Calculations on cubic VRuSi (space group F-43m, no. 216) with MACE-MPA-0 (machine-learned potential) yield a volume of 16 Å^3/atom.
Calculations on cubic Li3Sb (ε_[111] = -2.25%, uniaxial) with MACE-MPA-0 (machine-learned potential) yield a volume of 17 Å^3/atom. Experimentally, unstrained Li3Sb (Fm-3m) has a volume of 17.64 Å³/atom (diffraction).